First-principles data

1. orthorhombic BaSrCa2Sn2 (Pmn21, orthorhombic): GGA-PBE calculated widest band gap in the vicinity of the Fermi level 0.227 eV, calculated gap between the highest occupied and lowest unoccupied levels 0.227 eV
2. HfZrVSe6 (P3m1): PBE+D3(BJ) N(E) within ~0.2 eV of E_F 0.496 states/eV per atom, spin polarization ratio near the Fermi energy 32.51 %, largest local magnetic moment (spin contribution) 1.735 μ_B
3. tetragonal KLaTiO4(100) surface (P4/nmm, tetragonal), film thickness 7.6 Å: r²SCAN E_vac − E_CBM 1.37 eV
4. rhombohedral GaAlPSb (R3m, rhombohedral): PET-OMat-S (machine-learned potential) (remark: without LO-TO splitting) highest Γ-point phonon frequency 408 cm^-1
5. RbInTe2, (101) film, about 8 Å thick: GGA-PBEsol ionisation energy 4.62 eV
6. KF (Fm-3m), (001) surface, 10.8 Å film: PBE+D3(BJ) E_vac − E_CBM 0.82 eV
7. cubic NaSi2 (P4132, cubic): GGA-PBEsol E_form 0.11 eV/atom
8. 4H-silicon carbide: PET-OMAD-S (machine-learned potential) mean atomic volume 10.4 Å3/atom [lab value: SiC (R3m): volume 10.36 Å³/atom (diffraction)]
9. LiBi2 (Cmcm), (010) surface, 7.6 Å film: rVV10 N(E) within ~0.2 eV of E_F 0.490 states/eV per atom
10. hexagonal Cs6YSc2As3Se3 (P-62m, hexagonal): GGA-PBEsol mean atomic volume 40.0 Å3/atom
11. orthorhombic CoMg2Zn2O5 (Imm2, orthorhombic): rigid-ion Morse (force field) compression modulus 175 GPa
12. monoclinic Hf2ZrS2Se4 (Cm, monoclinic), sheet, 2 layers thick: r²SCAN+D3(BJ) (remark: doubtful) average electron effective mass 0.44 m_e
13. Ti2NbAl9 (C2/m), neutral Al vacancy (site 5 of 5), 36-atom cell, from the pure elements: PET-OMat-S (machine-learned potential) E_f 2.24 eV
14. monoclinic CoNiSi2(001) surface (P21, monoclinic), film thickness 8.9 Å: GGA-PBEsol work function 4.76 eV
15. B20 PtAl (P213), (001) surface, 4.9 Å film: r²SCAN work function 4.76 eV
16. rhombohedral ordered In0.75Al0.25N (R3m, rhombohedral): PBE+D3(BJ) calculated gap between the highest occupied and lowest unoccupied levels 0.046 eV
17. monoclinic ordered WS1.5Se0.5 (Cm, monoclinic), sheet, 5 layers thick: PBE+D3(BJ) average nearest-neighbor distance ⟨d_NN⟩ 2.427 angstrom, thickness between the outermost atoms 27.99 angstrom, average spacing between adjacent layers 6.171 angstrom
18. CoAgCu (P3m1), (11-20) surface, 5.3 Å film: MACE-MPA-0 (machine-learned potential) (remark: not the ground state) surface energy per unit area 1.15 J/m2
19. monoclinic ordered Ge0.7Si0.3 (Cm, monoclinic), As_Si (site 2 of 3), 1 of 9 replaced: GGA-PBEsol length of lattice vector a 6.912 angstrom, unit cell dimension b 3.979 angstrom, c lattice constant 16.29 angstrom, average distance from the impurity site to the 4 nearest atoms 2.487 angstrom, per-atom volume change ΔV/V_0 0.712 %
20. orthorhombic BiInSb2Te6 (Imm2, orthorhombic), V_Te (q = 0) (site 6 of 6), 30-atom supercell: SCAN N(E) within ~0.4 eV of E_F 0.400 states/eV per atom
21. tetragonal yttrium oxychloride (YOCl) (P4/nmm, tetragonal), (101) face, film thickness 13.2 Å: GGA-PBE (remark: doubtful: it includes the strain energy of another functional's geometry) surface energy per unit area 0.63 J/m2
22. tetragonal Hf5TiCr2N8 (I4/mmm, tetragonal): vdW-DF2 (remark: doubtful: it includes the strain energy of another functional's geometry) E_form -1.54 eV/atom
23. AgBiPCl (R3m), sheet, 1 layer: r²SCAN+D4 (remark: doubtful) ionisation energy 4.04 eV
24. trigonal ordered W0.5Mo0.5C (P-3m1, trigonal), In_Mo, x_In = 11.1%: GGA-PBE N(E) within ~0.4 eV of E_F 0.350 states/eV per atom
25. tetragonal Ta2Co(101) surface (I4/mcm, tetragonal), film thickness 7.7 Å: r²SCAN N(E) within ~0.2 eV of E_F 1.057 states/eV per atom
26. beta-cobalt(111) surface, film thickness 4.0 Å: GGA-PBE (remark: doubtful) average nearest-neighbor distance ⟨d_NN⟩ 2.375 angstrom, geometric slab thickness excluding atomic radii 1.911 angstrom, shortest interatomic contact 2.375 angstrom
27. trigonal Sc5AlN6(10-10) surface (P31m, trigonal), film thickness 5.4 Å: r²SCAN calculated E_gap 1.24 eV
28. hexagonal Cu2Bi2Al2S3Cl8 (P63/m, hexagonal), sheet, layer number N = 1: PBE+D3(BJ) calculated E_gap 1.35 eV
29. monoclinic Ta3NbN4O4 (Cm, monoclinic): GGA-PBE mean atomic volume 13.7 Å3/atom
30. orthorhombic CoNiB(010) surface (Ima2, orthorhombic), film thickness 7.4 Å: GGA-PBEsol average nearest-neighbor distance ⟨d_NN⟩ 1.991 angstrom, geometric slab thickness excluding atomic radii 6.390 angstrom, shortest interatomic contact 1.913 angstrom
31. ZnCdC2O6 (R-3): WC calculated widest band gap in the vicinity of the Fermi level 3.249 eV, calculated gap between the highest occupied and lowest unoccupied levels 3.249 eV
32. rhombohedral boron nitride, sheet, 2 layers thick: LDA cleavage energy E_cl 0.33 J/m2